Calculated properties

| crystal | symmetry | functional | average volume per atom [A^3/atom] | expt. |
|---|---|---|---|---|
| CsCl-type thallous iodide | - | r2SCAN+rVV10 | 36.7 | volume 36.99 Å³/atom (diffraction) |
| La2ThO4F2 | P-3m1 | r2SCAN meta-GGA | 15.5 | - |
| KSrBiIBr | P4/nmm, #129 | r2SCAN+rVV10 | 35.9 | - |
| RbAl3P6O20 | C222_1, #20 | r2SCAN meta-GGA | 12.8 | volume 12.64 Å³/atom (diffraction) |
| Sn4AsSe3 | R-3m, #166 | r2SCAN meta-GGA | 26.2 | - |
| CuHS | P2_1, #4 | r2SCAN+D4 | 14.2 | - |
| ZrMoP2 | Imm2, #44 | r2SCAN meta-GGA | 16.4 | - |
| BaLa2ZnO5 | I4/mcm | r2SCAN meta-GGA | 15.3 | volume 15.37 Å³/atom (diffraction) |